Computed values

With DD-r2SCANH, we obtain for CsH4N2Rb (#6) ((001) plane strained biaxially by -1.5%) a calculated band gap of 5.23 eV.
Calculations on ZrMo2O8 (C2/c) (-2% uniaxial strain along [100]) with hybrid DFT (HSE06) yield a calculated band gap of 4.37 eV.
With PBEsol+DMFT, we obtain for CoTa2 (#140) ((001) plane strained biaxially by -3%) a calculated band gap of 0.00 eV. As measured, unstrained CoTa2 (C16, I4/mcm) has a band gap of 0 eV (a metal, no gap).
Calculations on KNaZnTe2 (I-4m2) with WC yield a calculated band gap of 0.95 eV.
With hybrid DFT (HSE06), we obtain for LiAlSe2 (I-42d) a calculated band gap of 3.97 eV. Experimentally, LiAlSe2 (Pna21) has a band gap of 3.6 eV (powder, optical band gap).
With HSE12, we obtain for Ag2Au3 (#71) a calculated band gap of 0.00 eV.
Calculations on Al4CuNiRh6 (#139) ((100) plane strained biaxially by -0.75%) with hybrid DFT (HSE06) yield a calculated band gap of 0.00 eV.
Calculations on AlNi (#166) with DFT (r2SCAN) yield a calculated band gap of 0.00 eV. In the lab, AlNi (CsCl structure, Pm-3m) shows a band gap of 0 eV (metallic, no gap).
With hybrid DFT (HSE06), we obtain for CuNa2S4Sb (#121) a calculated band gap of 1.95 eV.
With M08-SO, we obtain for rutile O2Sn (#136) a calculated band gap of 6.17 eV. Experimentally, it has a band gap of 3.5 eV (rutile).
Calculations on Al3TaTi2 (#10) with hybrid DFT (HSE06) yield a calculated band gap of 0.00 eV.
Calculations on SrCd3O4 (Pm-3m) (on the lattice of SrCa3O4) with HISS+SOC yield a calculated band gap of 1.68 eV.